Calculated properties

compound & symmetry & case & method & calculated lowest direct band-gap energy E_dir [eV] & experiment \\
\hline
Mo2SSe3 & P-3m1 & -0.8% biaxial strain in the (0001) plane & HSE06@PBE & 2.017 & - \\
trigonal GaAl2N3 & P3m1 & - & PBEsol+D3 & 3.049 & GaAl2N3 (alloy, P63mc): band gap = 4.87 eV (film, optical transmittance and reflectance) \\
orthorhombic Cs2Pb2Cl3I3 & Pmm2 & - & DFT-r2SCAN & 2.262 & - \\
Ga2S2Se & Imm2 & +1.2% biaxial strain in the (100) plane & GW (G0W0@PBE) & 1.720 & - \\